{"compound": "monoclinic Ca4PtAg", "space_group": "#15", "method": "PET-OMat-S (machine-learned potential)", "bulk modulus B_0 [GPa]": 28}
{"compound": "cubic Y3FeIn", "space_group": "#221", "method": "PET-OMat-S (machine-learned potential)", "bulk modulus B_0 [GPa]": 50}
{"compound": "tetragonal YRh2Al2", "space_group": "#139", "method": "r²SCAN", "bulk modulus B_0 [GPa]": 130}
{"compound": "TiPtRu2Si4", "space_group": "Pm", "method": "MACE-MPA-0 (machine-learned potential)", "bulk modulus B_0 [GPa]": 160}
{"compound": "IrPd3", "space_group": "Pm-3m", "method": "LDA", "bulk modulus B_0 [GPa]": 272}
{"compound": "orthorhombic Al4NP2As", "space_group": "#25", "method": "PET-MAD-S 1.6 (machine-learned potential)", "bulk modulus B_0 [GPa]": 95}
{"compound": "orthorhombic Ru3CoPt2Ni2", "space_group": "#47", "method": "PET-OMat-S (machine-learned potential)", "bulk modulus B_0 [GPa]": 229}
{"compound": "rhombohedral CrO2", "space_group": "#160", "method": "rev-vdW-DF2", "bulk modulus B_0 [GPa]": 101, "measured": "CrO2 (P42/mnm): bulk modulus 235 GPa (powder, high-pressure X-ray diffraction)"}
{"compound": "tetragonal TiMn4Mo5", "space_group": "#123", "method": "r²SCAN", "remark": "doubtful", "bulk modulus B_0 [GPa]": 153}
{"compound": "cubic TiV4W", "space_group": "#216", "method": "PBEsol", "bulk modulus B_0 [GPa]": 206}
{"compound": "cubic Li3NbO4", "space_group": "#217", "method": "SevenNet-0 (machine-learned potential)", "bulk modulus B_0 [GPa]": 90}
{"compound": "V2Al", "space_group": "I4/mmm", "method": "PET-OMat-S (machine-learned potential)", "bulk modulus B_0 [GPa]": 149}
{"compound": "tetragonal BaMgAl3", "space_group": "#119", "method": "r²SCAN", "bulk modulus B_0 [GPa]": 48}
{"compound": "cubic MnNi2Li", "space_group": "#225", "method": "MACE-MPA-0 (machine-learned potential)", "bulk modulus B_0 [GPa]": 107}
{"compound": "tetragonal La2CrCo3P4", "space_group": "#115", "method": "MACE-MPA-0 (machine-learned potential)", "bulk modulus B_0 [GPa]": 126}
{"compound": "tetragonal RuPtAl2", "space_group": "#123", "method": "PET-OMat-S (machine-learned potential)", "bulk modulus B_0 [GPa]": 193}
{"compound": "Mg2Ga2O2Se3", "space_group": "P-3m1", "method": "optPBE-vdW", "bulk modulus B_0 [GPa]": 40}
{"compound": "tetragonal AlTiPt6", "space_group": "#123", "method": "PET-MAD-S 1.6 (machine-learned potential)", "bulk modulus B_0 [GPa]": 197}
{"compound": "W2CoNi4Cu", "space_group": "P4/mmm", "method": "SevenNet-0 (machine-learned potential)", "bulk modulus B_0 [GPa]": 264}
{"compound": "rhombohedral Ca2BO3F", "space_group": "#167", "method": "PET-OMat-S (machine-learned potential)", "bulk modulus B_0 [GPa]": 52}
{"compound": "tetragonal WFe2Ni", "space_group": "#123", "method": "MACE-MPA-0 (machine-learned potential)", "bulk modulus B_0 [GPa]": 267}
{"compound": "monoclinic K2ZnCl4", "space_group": "#12", "method": "PBEsol", "bulk modulus B_0 [GPa]": 18}
{"compound": "monoclinic NaBiTi2O6", "space_group": "#15", "method": "PBEsol", "bulk modulus B_0 [GPa]": 54}
{"compound": "tetragonal HfSnSi2O8", "space_group": "#119", "method": "SevenNet-l3i5+D3(BJ) (machine-learned potential)", "bulk modulus B_0 [GPa]": 212}
{"compound": "rhombohedral Mn4GeTe5", "space_group": "#166", "method": "PBEsol", "remark": "not the ground state", "bulk modulus B_0 [GPa]": 43}
{"compound": "hexagonal ScNbZr6", "space_group": "#187", "method": "PET-OMat-S (machine-learned potential)", "bulk modulus B_0 [GPa]": 92}
{"compound": "cubic RePd12", "space_group": "#204", "method": "PBEsol", "bulk modulus B_0 [GPa]": 194}
{"compound": "rhombohedral CaB2GeO6", "space_group": "#148", "method": "PBEsol", "bulk modulus B_0 [GPa]": 137}
{"compound": "rhombohedral Zr2PtNiGe2", "space_group": "#160", "method": "MACE-MPA-0 (machine-learned potential)", "bulk modulus B_0 [GPa]": 161}
{"compound": "tetragonal Rb2TeCl4I2", "space_group": "#87", "system": "same cell size and shape as Cs2TeCl4I2", "method": "PET-OMat-S (machine-learned potential)", "bulk modulus B_0 [GPa]": 3}
{"compound": "TiRu3", "space_group": "Pm-3m", "method": "HSE06", "bulk modulus B_0 [GPa]": 283}
{"compound": "trigonal Sn4CGe3", "space_group": "#156", "method": "r²SCAN", "bulk modulus B_0 [GPa]": 60}